Computed values

According to r2SCAN+D3(BJ), CFI₃ (#62) (P = 4.5 GPa) (remark: doubtful) has an electron effective mass of 1.24 electron masses.
According to r²SCAN, ordered AlP₀.₂As₀.₈ (#166) (+1.2% uniaxial strain parallel to [0001]) has a lattice constant a of 3.664 Å, a lattice constant c of 46.02 Å, a density of 4.336 g/cm³, a mean distance to the nearest neighbour of 2.597 Å, a shortest distance from As to its first shell of neighbours of 2.613 Å and a longest distance from As to its first shell of neighbours of 2.649 Å.
According to MACE-MPA-0 (machine-learned potential), CoCrFe₂ (#119) has a bulk modulus of 135 GPa.
At the HSE12s level, Ag₂Au₄Cd₃ (#12) ((010) biaxial strain, ε = -0.8%) shows a volume of 18.7 Å³ per atom.
According to HSE, Pb₃SSe₃Zn (#8) has a computed smallest direct gap of 1.804 eV, a shear modulus (Hill average) of 13.07 GPa, a Young's modulus (Hill average) of 33.46 GPa, a Poisson's ratio (Hill average) of 0.280, a longitudinal speed of sound in a polycrystal of 2.490 km/s and a transverse speed of sound in a polycrystal of 1.376 km/s.
According to LDA, Br₄CsCu₂Tl (#23) has a hole mass (harmonic mean over directions) of 2.412 m_e.
At the r²SCAN level, TiW₃ (#71) shows a density of states within about 0.2 eV of the Fermi level of 0.727 states/eV per atom and a mean Fermi velocity of 4.434 10⁵ m/s.
At the HSE level, ordered Sc₀.₂Al₀.₄Ga₀.₄N (#119) shows a volume of 11.5 Å³ per atom.
According to r²SCAN, AsBGaP (#160) has a volume of 17.0 Å³ per atom.
According to GGA-PBEsol, AlN₂Ti (#59) has a density of states within about 0.4 eV of the Fermi level of 0.324 states/eV per atom and an energy relative to the P3m1 order of -150.9 meV/atom.
Measurements on unstrained CdO (Fm-3m) find a volume of 12.94 Å³/atom (diffraction). At the AM05 level, wurtzite CdO (+1% uniaxial strain parallel to [112̄0]) shows a volume of 16.4 Å³ per atom.
At the optB88-vdW level, GeInMg₂Sr (#107) (P = 1.5 GPa) shows a density of states within about 0.2 eV of the Fermi level of 0.262 states/eV per atom.
According to PET-MAD-S 1.6 (machine-learned potential), AgC₂LiN₂ (#166) has an elastic constant C11 of 37.29 GPa, an elastic constant C12 of 16.50 GPa, an elastic constant C13 of 15.17 GPa, an elastic constant C33 of 191.7 GPa and an elastic constant C44 of 0.10 GPa.
At the MACE-MPA-0 (machine-learned potential) level, RuRh3Al4 (P4/mmm) shows a shear modulus (Hill average) of 127.1 GPa, a Young's modulus (Hill average) of 317.1 GPa, an elastic constant C11 of 380.1 GPa, an elastic constant C12 of 125.7 GPa, an elastic constant C13 of 125.1 GPa and an elastic constant C33 of 372.2 GPa.
Experimentally, AlH3 (R-3c) has an optical gap of 3.72 eV (powder, UV-vis diffuse reflectance absorption edge). At the HSE06@PBE level, AlH3 (R-3c) shows a computed band gap of 3.64 eV.
At the r2SCAN+rVV10 level, Ni₂Te₃ (#148) shows a volume of 20.9 Å³ per atom.
At the r²SCAN level, RhV₃ (#223) shows a formation energy of -0.37 eV per atom.
According to LDA, Pt₂Se₃Te₃V (#157) has a density of states within about 0.2 eV of the Fermi level of 0.603 states/eV per atom, a spin polarisation near the Fermi level of 70.03 % and a largest spin moment on one atom of 1.293 μB.
According to LDA, A15 PtV₃ (+2% (001) biaxial strain, out-of-plane dimension fixed) has a density of states within about 0.2 eV of the Fermi level of 1.539 states/eV per atom.
According to GGA-PBEsol, As₂Bi₃SbY₆ (#12) has a density of states within about 0.4 eV of the Fermi level of 0.188 states/eV per atom.
Measurements on Ag3PS4 (Pmn21) find an optical gap of 2.43 eV (at room temperature, by diffuse reflectance). At the HSE12s level, Ag₃PS₄ (#121) shows a computed band gap of 2.34 eV.
According to GLLB-SC, ordered Zn₀.₂₅Cd₀.₇₅Te₀.₂₅Se₀.₇₅ (#160) has a hole mass (harmonic mean over directions) of 0.238 m_e.
At the GFN1-xTB (tight binding) level, 3R-MoS₂ ([112̄0]–[0001] shear strain: +2.25%) (remark: doubtful: it relaxed to a cell whose proportions differ from the given one's by over 8%) shows a computed band gap of 1.05 eV.
At the SG4 level, AlPt₅Ti₄ (#123) (remark: doubtful: it includes the strain energy of another functional's geometry) shows a formation energy of -0.94 eV per atom.
According to LDA, AlMoRu (#187) has a density of states within about 0.2 eV of the Fermi level of 0.639 states/eV per atom and a mean Fermi velocity of 4.969 10⁵ m/s.
According to r²SCAN, Zr3Nb3Ir2 (Pmm2) has a volume of 18.3 Å³ per atom.
According to GGA-PBEsol, HgPb₂S₅Sn₂ (#8) (+1.5% (001) biaxial strain, out-of-plane dimension fixed) has a hole mass (harmonic mean over directions) of 0.257 m_e, an energy relative to the unstrained cell of 3.220 meV/atom and a mean in-plane stress, positive in tension of 1.415 GPa.
According to HSE, Cu2SO3 (P21/c) (+1.6% biaxial strain in the (010) plane) has a computed smallest direct gap of 3.536 eV and a median energy of the optical transitions of 8.540 eV.
According to Stillinger-Weber (force field), Zn5SeTe4 (I-4m2) has a lowest optical phonon at the zone centre (negative if imaginary) of 46.87 cm⁻¹.
At the PET-MAD-S 1.6 (machine-learned potential) level, AlF₆K₃ (#139) shows a lowest optical phonon at the zone centre (negative if imaginary) of -134.2 cm⁻¹.
According to MACE-MPA-0 (machine-learned potential), ordered Mg₀.₂Zn₀.₈Se₀.₄Te₀.₆ (#160) (remark: without LO-TO splitting) has a highest zone-center phonon of 270 cm⁻¹.
At the rVV10 level, C₈O₄Te₂ (#58) ((001) biaxial strain, ε = +3%) shows a lowest optical phonon at the zone centre (negative if imaginary) of 21.96 cm⁻¹.